Calculated properties

CdZnGeSe4 (I-4), +1.2% uniaxial strain along [100]; optB88-vdW; computed minimum direct energy gap 0.817 eV
Ca4N2ClI (P-6m2), -3% uniaxial strain along [11-20]; r²SCAN0; computed minimum direct energy gap 4.390 eV
Ba2BiSbO6 (C2/m), +3% uniaxial strain along [100]; PBEsol; computed minimum direct energy gap 2.642 eV
KInTe2 (I4/mcm); HSE06; computed minimum direct energy gap 1.975 eV
KYS2 (P-3m1); HSE06; computed minimum direct energy gap 4.083 eV; median of the optical transition energies 7.494 eV
hexagonal lithium peroxide, -1% biaxial strain in the (11-20) plane; HSE06; computed minimum direct energy gap 4.513 eV [lab value: unstrained LiO (P63/mmc): optical gap 3.0 eV (powder, 295 K, UV/Vis diffuse reflectance)]
polonium dioxide (PoO2) (Fm-3m), +1% biaxial strain in the (001) plane; PBEsol; computed minimum direct energy gap 2.578 eV
Na2LiGaF6 (Fm-3m); DD-r²SCANH; computed minimum direct energy gap 12.58 eV
scheelite-type LuVO4 (I41/a); MS2; computed minimum direct energy gap 2.841 eV [lab value: LuVO4 (I41/amd): band gap 3.76 eV (optical absorption)]
MgHgIn2F10 (P-1); HSE06; computed minimum direct energy gap 4.491 eV
Ag3PSe4 (Pmn21); HSE06; computed minimum direct energy gap 1.309 eV
PbBr3 (C2/m); HSE06; computed minimum direct energy gap 2.898 eV
LaCuO2 (P63/mmc), +0.5% biaxial strain in the (0001) plane; PBE0; computed minimum direct energy gap 4.706 eV
calcium peroxide (CaO2) (Cmcm), on the lattice of SrO2; LDA; computed minimum direct energy gap 2.615 eV
bismuth bromide (BiBr3) (C2/m), +1% biaxial strain in the (001) plane, other dimensions held; HSE06; computed minimum direct energy gap 3.489 eV
In5P4Sb (I-4m2), -2% biaxial strain in the (001) plane; SCAN; computed minimum direct energy gap 0.233 eV